Simulation summary

formula; space group; case; expt.; functional; remark; result
ScBa2Ag3O7; No. 47; at 8 GPa; -; DFT-PBEsol; -; "cell parameter a 3.815 Å; lattice constant b 4.039 Å; length of lattice vector c 11.64 Å; density 6.991 g/cm3; ⟨dNN⟩ 2.132 Å; average distance from the Ag site to its first coordination shell 2.033 Å"
ordered BaZr0.5Ti0.5O3; No. 123; -; -; DFT-PBEsol; -; "cell parameter a 5.764 Å; length of lattice vector c 4.112 Å; density 6.196 g/cm3; ⟨dNN⟩ 2.180 Å"
ordered Si0.25Ge0.75O2; No. 71; +3% biaxial strain in the (001) plane; -; DFT-PBEsol; -; "cell parameter a 5.845 Å; lattice constant b 6.352 Å; length of lattice vector c 6.134 Å; density 5.454 g/cm3; ⟨dNN⟩ 1.871 Å; shortest O nearest-neighbour distance 1.806 Å"
Zr2In3Al3; P-4m2; -1.5% uniaxial strain along [001]; -; DFT-PBE; -; "cell parameter a 4.326 Å; length of lattice vector c 8.506 Å; density 6.340 g/cm3; ⟨dNN⟩ 3.006 Å; shortest Zr nearest-neighbour distance 2.985 Å; distance from zirconium to the furthest atom in its first coordination sphere 3.083 Å"
Ga3PAs2; No. 8; Imm2 order; -; DFT-PBEsol; -; "cell parameter a 6.839 Å; lattice constant b 11.84 Å; length of lattice vector c 3.947 Å; density 4.960 g/cm3; ⟨dNN⟩ 2.388 Å"
Co3NiSi8; No. 65; -; -; DFT-PBEsol; -; "cell parameter a 7.519 Å; lattice constant b 10.65 Å; length of lattice vector c 3.764 Å; density 5.068 g/cm3; ⟨dNN⟩ 2.294 Å; shortest Ni nearest-neighbour distance 2.322 Å"
ordered Hf0.25Zr0.75O2; No. 47; at 6 GPa; -; DFT-PBE; -; "cell parameter a 3.578 Å; lattice constant b 5.060 Å; length of lattice vector c 7.157 Å; density 7.434 g/cm3; ⟨dNN⟩ 2.190 Å; shortest O nearest-neighbour distance 2.188 Å"
ZrSi3O8; No. 143; +0.8% uniaxial strain along [0001]; -; DFT (r2SCAN); -; "cell parameter a 5.270 Å; length of lattice vector c 9.214 Å; density 2.274 g/cm3; ⟨dNN⟩ 1.641 Å; shortest O nearest-neighbour distance 1.606 Å; distance from oxygen to the furthest atom in its first coordination sphere 1.622 Å"
Ga4C; No. 166; +0.5% biaxial strain in the (0001) plane; -; DFT (r2SCAN); -; "cell parameter a 7.543 Å; length of lattice vector c 17.10 Å; density 5.161 g/cm3; ⟨dNN⟩ 2.051 Å; shortest Ga nearest-neighbour distance 2.103 Å; distance from gallium to the furthest atom in its first coordination sphere 2.657 Å"
ordered Ge0.5Si1.5C3; No. 8; -1% biaxial strain in the (001) plane; -; DFT-PBE; -; "cell parameter a 16.73 Å; lattice constant b 2.793 Å; length of lattice vector c 4.302 Å; density 3.900 g/cm3; ⟨dNN⟩ 1.713 Å; shortest Ge nearest-neighbour distance 2.178 Å"
Pb2SnSSe2; No. 71; -; -; DFT-PBEsol; -; "cell parameter a 4.222 Å; lattice constant b 6.001 Å; length of lattice vector c 12.70 Å; density 7.461 g/cm3; ⟨dNN⟩ 2.953 Å"
Zr3SnO8; R-3; -; -; DFT-PBEsol; -; "cell parameter a 7.241 Å; length of lattice vector c 9.109 Å; density 6.268 g/cm3; ⟨dNN⟩ 2.084 Å"
VMnCoGa; No. 215; -; -; DFT-PBE; -; cell parameter a 5.752 Å
Pb2SnNb3O9; P-3m1; -; -; DFT (r2SCAN); -; "cell parameter a 5.748 Å; length of lattice vector c 6.983 Å; density 7.944 g/cm3; ⟨dNN⟩ 2.191 Å"
CuZn3Sn2; Pmm2; +0.5% biaxial strain in the (100) plane; -; DFT-PBEsol; -; "cell parameter a 2.894 Å; lattice constant b 6.286 Å; length of lattice vector c 6.188 Å; density 7.332 g/cm3; ⟨dNN⟩ 2.582 Å; shortest Cu nearest-neighbour distance 2.434 Å"
PbCd2ZnSe4; No. 156; at 4.5 GPa; -; DFT-PBE; -; "cell parameter a 4.148 Å; length of lattice vector c 14.86 Å; density 6.099 g/cm3; ⟨dNN⟩ 2.573 Å; shortest Zn nearest-neighbour distance 2.455 Å; distance from zinc to the furthest atom in its first coordination sphere 2.476 Å"
PdAuSn8; C222; +2% biaxial strain in the (001) plane; -; DFT-PBE; -; "cell parameter a 6.709 Å; lattice constant b 11.93 Å; length of lattice vector c 6.494 Å; density 8.008 g/cm3; ⟨dNN⟩ 2.851 Å; shortest Sn nearest-neighbour distance 2.839 Å"
MgZnGe2O6; R3; +0.8% uniaxial strain along [0001]; -; DFT-PBEsol; -; "cell parameter a 4.970 Å; length of lattice vector c 13.95 Å; density 5.527 g/cm3; ⟨dNN⟩ 1.911 Å; shortest Zn nearest-neighbour distance 1.992 Å; distance from zinc to the furthest atom in its first coordination sphere 1.992 Å"
sodium peroxide (NaO); No. 189; -; a = 6.22, c = 4.47 Å (diffraction), density 2.55 g/cm³ (hexagonal); DFT-PBE; -; "cell parameter a 6.279 Å; length of lattice vector c 4.508 Å; density 2.524 g/cm3; ⟨dNN⟩ 1.964 Å"
ordered Ga0.125Al0.875N; No. 156; -2.25% biaxial strain in the (0001) plane; -; DFT-PBE; -; "cell parameter a 3.069 Å; length of lattice vector c 20.43 Å; density 3.695 g/cm3; ⟨dNN⟩ 1.883 Å; shortest Al nearest-neighbour distance 1.877 Å; distance from aluminum to the furthest atom in its first coordination sphere 1.906 Å"
theta-Ni2Si; P63/mmc; -; a = 3.797, c = 4.898 Å (NiAs type), density 7.91 g/cm³ (θ, hexagonal, high-temperature); DFT-PBEsol; -; "cell parameter a 3.871 Å; length of lattice vector c 4.914 Å; density 7.577 g/cm3; ⟨dNN⟩ 2.309 Å"
ordered GeZr0.5Ti0.5O3; No. 123; at 6 GPa; -; DFT-PBE; -; "cell parameter a 3.980 Å; length of lattice vector c 7.878 Å; density 5.060 g/cm3; ⟨dNN⟩ 2.095 Å; shortest Ge nearest-neighbour distance 2.692 Å; distance from germanium to the furthest atom in its first coordination sphere 2.913 Å"
ordered Hf0.25Ti0.75N; No. 65; +1% biaxial strain in the (100) plane; -; DFT (r2SCAN); -; "cell parameter a 6.061 Å; lattice constant b 8.726 Å; length of lattice vector c 3.093 Å; density 7.676 g/cm3; ⟨dNN⟩ 2.158 Å; shortest Ti nearest-neighbour distance 2.142 Å"
lanthanum aluminum oxide (LaAlO3); No. 140; +1% uniaxial strain along [001]; unstrained LaAlO3 (perovskite, R-3c): density 6.532 g/cm³ (from unit-cell volume); DFT-PBE; -; "cell parameter a 5.367 Å; length of lattice vector c 7.739 Å; density 6.374 g/cm3; ⟨dNN⟩ 2.043 Å; shortest La nearest-neighbour distance 2.537 Å; distance from lanthanum to the furthest atom in its first coordination sphere 2.895 Å"
bronze-phase titania; -; +1.5% biaxial strain in the (001) plane; "TiO2 (C2/m): a = 12.197, b = 3.754, c = 6.535 Å (on the paper's own axes); unstrained TiO2 (TiO2(B), monoclinic, C2/m): density 3.73 g/cm³"; DFT (LDA); -; "cell parameter a 12.26 Å; lattice constant b 3.760 Å; length of lattice vector c 6.417 Å; density 3.755 g/cm3; ⟨dNN⟩ 1.850 Å; shortest Ti nearest-neighbour distance 1.758 Å"
MgCr2O4; Fd-3m; -0.8% uniaxial strain along [111]; "unstrained MgCr2O4 (cubic spinel, Fd-3m): a = 8.335 Å (300 K, synchrotron X-ray powder diffraction); unstrained MgCr2O4 (spinel, Fd-3m): density 4.43 g/cm³ (calculated X-ray density)"; DFT-PBEsol; not the ground state; "cell parameter a 8.320 Å; density 4.436 g/cm3; ⟨dNN⟩ 1.975 Å; shortest Mg nearest-neighbour distance 1.967 Å; distance from magnesium to the furthest atom in its first coordination sphere 1.974 Å; average lateral strain 0.227 %"
SnSiGe2; P3m1; -1.5% uniaxial strain along [1-100]; -; DFT-PBE; -; "cell parameter a 4.136 Å; length of lattice vector c 20.57 Å; density 4.729 g/cm3; ⟨dNN⟩ 2.497 Å; shortest Si nearest-neighbour distance 2.420 Å; distance from silicon to the furthest atom in its first coordination sphere 2.518 Å"
Sc3Ti2N3O4; No. 71; -; -; DFT-PBEsol; -; "cell parameter a 3.585 Å; lattice constant b 3.922 Å; length of lattice vector c 18.93 Å; density 4.200 g/cm3; ⟨dNN⟩ 1.961 Å"
tantalum(V) oxide (Ta2O5); No. 65; -1.6% uniaxial strain along [001]; unstrained Ta2O5 (rhombic): density 8.2 g/cm³; DFT-PBE; -; "cell parameter a 3.879 Å; lattice constant b 13.15 Å; length of lattice vector c 3.829 Å; density 7.513 g/cm3; ⟨dNN⟩ 1.941 Å; shortest O nearest-neighbour distance 1.915 Å"
Ga3NPAs; P3m1; +1.2% biaxial strain in the (11-20) plane; -; DFT-PBEsol; -; "cell parameter a 3.710 Å; length of lattice vector c 9.238 Å; density 5.015 g/cm3; ⟨dNN⟩ 2.185 Å; shortest Ga nearest-neighbour distance 1.962 Å; distance from gallium to the furthest atom in its first coordination sphere 2.480 Å"
In2NP; No. 156; -; -; DFT (r2SCAN); -; "cell parameter a 3.842 Å; length of lattice vector c 6.378 Å; density 5.592 g/cm3; ⟨dNN⟩ 2.276 Å; shortest N nearest-neighbour distance 2.173 Å; distance from nitrogen to the furthest atom in its first coordination sphere 2.295 Å"
chalcopyrite AGS; -; -1% biaxial strain in the (001) plane; unstrained AgGaS2 (chalcopyrite, I-42d): a = 5.755, c = 10.28 Å (298 K), density 4.72 g/cm³ (X-ray); DFT (LDA); -; "cell parameter a 5.534 Å; length of lattice vector c 10.66 Å; density 4.919 g/cm3; ⟨dNN⟩ 2.327 Å; shortest Ga nearest-neighbour distance 2.285 Å; distance from gallium to the furthest atom in its first coordination sphere 2.285 Å"